{"formula": "C14 MgIr2", "case": "V_Ir^0 defect (12-fold site), supercell size: 36 atoms", "xc": "vdW-DF", "DOS within ~0.4 eV of E_F [states/eV per atom]": 0.702}
{"formula": "Sc4Ta2B3C", "sg": "P1", "xc": "MS-B86bl", "DOS within ~0.4 eV of E_F [states/eV per atom]": 0.602}
{"formula": "(10-10)-oriented ScZnIn surface", "sg": "P-62m", "case": "19.7 Å thick film", "xc": "MS1", "remark": "doubtful: it includes the strain energy of another functional's geometry", "surface energy γ [J/m²]": 1.19}
{"formula": "MgIn2Ru3Co6C3", "sg": "C2/m", "xc": "PET-OMat-S (machine-learned potential)", "G_H [GPa]": 112.3, "Hill-averaged Young's modulus [GPa]": 283.8, "largest normal-mode wavenumber at the simulation cell's Brillouin-zone center [cm-1]": 741.6, "excess enthalpy over a mechanical mixture of P4/mmm MgRuCo2C and P4/mmm InRuCo2C [meV per atom]": -5.825, "ν_VRH": 0.264, "longitudinal sound velocity v_l (polycrystalline) [km s⁻¹]": 6.332}
{"formula": "VNbO4", "sg": "Pmma", "xc": "DFT-PBEsol", "DOS within ~0.4 eV of E_F [states/eV per atom]": 0.335, "near-E_F spin polarization [%]": 64.76, "G_H [GPa]": 27.01, "Hill-averaged Young's modulus [GPa]": 75.18, "highest spin moment of any atom [μ_B]": 1.244, "ν_VRH": 0.391}
{"formula": "BaPt2Al2", "sg": "P4/nmm", "case": "Pt_i^0 defect, supercell size: 30 atoms", "xc": "DFT-HSE06", "DOS within ~0.4 eV of E_F [states/eV per atom]": 0.419}
{"formula": "Ta3Ni", "sg": "Pm-3n", "xc": "SOGGA", "DOS within ~0.4 eV of E_F [states/eV per atom]": 0.984}
{"formula": "Zr10CrSb4As", "sg": "C2", "case": "Sb_i^0 defect, supercell size: 32 atoms, reference: pure elements", "xc": "DFT-HSE06", "remark": "doubtful: it includes the strain energy of another functional's geometry", "E_f [eV]": 1.96}
{"formula": "(1 1 0)-oriented BaSr4Ca8 surface", "sg": "C2/m", "case": "15.5 Å thick film", "xc": "DFT-PBEsol", "DOS within ~0.2 eV of E_F [states/eV per atom]": 1.381}
{"formula": "CuAl7", "sg": "P4/mmm", "case": "neutral Al vacancy (site 1 of 4), 32-atom cell, Al-rich", "xc": "SevenNet-l3i5 (machine-learned potential)", "E_f [eV]": 0.18}
{"formula": "Sr2Ni4SnAs3", "sg": "P-4m2", "case": "Bi_Sn defect, 1-in-4 replacement", "xc": "DFT-r2SCAN", "DOS within ~0.4 eV of E_F [states/eV per atom]": 0.609}
{"formula": "(0 0 1)-oriented LaO3 surface", "sg": "Cmcm", "case": "4.2 Å thick film", "xc": "DFT-HSE06", "calculated minimum vertical band gap [eV]": 2.558}
{"formula": "ordered ReS0.5Te1.5", "sg": "P-1", "case": "2D sheet, 2-layer-thick film", "xc": "r²SCAN+D3(BJ)-ATM", "EA [eV]": 4.04}
{"formula": "FeCl3", "sg": "P1", "case": "Te_Cl defect (site 3 of 6), 1-in-24 replacement", "xc": "HSE06+D3(BJ)", "calculated energy separation between the highest filled and lowest empty states [eV]": 1.016, "total magnetization of the cell [μ_B]": 1, "highest spin moment of any atom [μ_B]": 3.970}
{"formula": "Pb6S2Se3Te", "sg": "P-3m1", "case": "In_Pb defect (site 1 of 3), 1-in-24 replacement", "xc": "DFT-r2SCAN", "remark": "doubtful: the k-mesh, or the interpolation on it, may be too coarse", "average distance from the dopant site to its 6 nearest neighbors [Å]": 2.779, "volume change per atom [%]": -0.550}
{"formula": "Ga4Al6P5Sb5", "sg": "P1", "case": "V_Al^0 defect (site 4 of 6), supercell size: 40 atoms, reference: pure elements", "xc": "DFT-PBEsol", "remark": "doubtful", "E_f [eV]": 1.97}
{"formula": "beta-CsBiS2", "case": "V_S^0 defect (6-fold site), supercell size: 32 atoms, reference: pure elements", "xc": "DFT-HSE06", "remark": "doubtful: it includes the strain energy of another functional's geometry", "E_f [eV]": 1.66}
{"formula": "(1 0 0)-oriented MgYSn2 surface", "sg": "I4/mmm", "case": "4.5 Å thick film", "xc": "DFT (LDA)", "remark": "doubtful", "DOS within ~0.2 eV of E_F [states/eV per atom]": 0.876}
{"formula": "YScAsTe", "sg": "Cm", "xc": "DFT-r2SCAN", "average volume per atom [Å³ per atom]": 25.0}
{"formula": "(0 1 0)-oriented ordered Pt3Ge1.5Si0.5 surface", "sg": "Amm2", "case": "5.2 Å thick film", "xc": "HSE03", "calculated E_g [eV]": 0.00}
{"formula": "Ni2B", "sg": "Pnma", "xc": "EV93", "DOS within ~0.4 eV of E_F [states/eV per atom]": 0.614}
{"formula": "Cd8STe7", "sg": "Amm2", "case": "neutral S-on-Te antisite (site 2 of 4), 32-atom cell, from the pure elements", "xc": "r²SCAN+SOC", "remark": "doubtful: it includes the strain energy of another functional's geometry", "E_f [eV]": -0.13}
{"formula": "AuIn2", "sg": "I4/mcm", "xc": "PET-MAD-S 1.6 (machine-learned potential)", "average volume per atom [Å³ per atom]": 22.4, "expt.": "AuIn2 (Fm-3m): volume 22.91 Å³/atom (diffraction)"}
{"formula": "(11-20)-oriented SrZnOTe surface", "sg": "P63mc", "case": "8.3 Å thick film", "xc": "DFT-HSE06", "calculated minimum vertical band gap [eV]": 3.342}